DFT results

crystal & symmetry & case & experiment & theory & remark & result \\
\hline
BaRhBiO₆ & P3̄1m & - & - & PBEsol+DMFT & - & largest lasting moment of a d shell in the paramagnet 0.165 μB; largest instantaneous moment of a d shell 1.485 μB; mass enhancement of the quasiparticles 1.148 \\
Sr₂ZrBiO₆ & P2₁/c & - & - & LDA & - & density of states within about 0.4 eV of the Fermi level 0.209 states/eV per atom \\
M-GdNbO₄ & - & under uniaxial strain of +2% in the [010] direction & unstrained GdNbO4 (monoclinic fergusonite, C2/c): band gap 4.93 eV (powder, UV-vis diffuse reflectance) & HSE06 & doubtful: the k-points may have missed a band edge, or a crossing of bands & calculated band gap 5.15 eV \\
LuCu2Si & Cmcm & +2% biaxial strain in the (100) plane & - & r²SCAN & - & lattice constant a 3.869 Å; lattice constant b 9.984 Å; lattice constant c 6.558 Å; density 8.656 g/cm³; mean distance to the nearest neighbour 2.537 Å; shortest distance from Lu to its first shell of neighbours 2.851 Å \\
Ga₂TeSe & - & free-standing 2D crystal & - & HSE06 & - & calculated smallest direct gap 2.075 eV; mean in-plane Young's modulus of the sheet 69.96 N/m \\
Ta₂SnO₆ & C2/m & biaxially strained by -2.4% in the (001) plane, cell otherwise fixed & - & GGA-PBEsol & - & hole mass (harmonic mean over directions) 1.564 m_e; energy relative to the unstrained cell 16.38 meV/atom; mean in-plane stress, positive in tension -7.448 GPa \\
Ta₄WMo₃ & C2/m & - & - & GGA-PBEsol & - & formation energy -0.17 eV/atom \\
V₄Ni₃ & P6/mmm & - & - & MACE-MPA-0 (machine-learned potential) & - & bulk modulus 171 GPa \\
Rb₂Sc₂Bi₂S & I4/mmm & - & - & r²SCAN & - & density of states within about 0.2 eV of the Fermi level 0.200 states/eV per atom \\
In₂PbMgCl₆ & R3̄ & - & - & r²SCAN & - & density 3.889 g/cm³; mean distance to the nearest neighbour 2.674 Å; lattice constant a 7.612 Å; lattice constant c 17.20 Å; mean distance from the Mg site to its 6 nearest neighbours 2.501 Å \\
Sc4HfNi5 & P4/mmm & - & - & r²SCAN & - & formation energy -0.48 eV/atom \\
Fe₅Co₂Pt & R3m & biaxially strained by +4.5% in the (0001) plane, cell otherwise fixed & - & GGA-PBEsol & - & mean distance to the nearest neighbour 2.416 Å; shortest distance from Pt to its first shell of neighbours 2.555 Å; longest distance from Pt to its first shell of neighbours 2.954 Å \\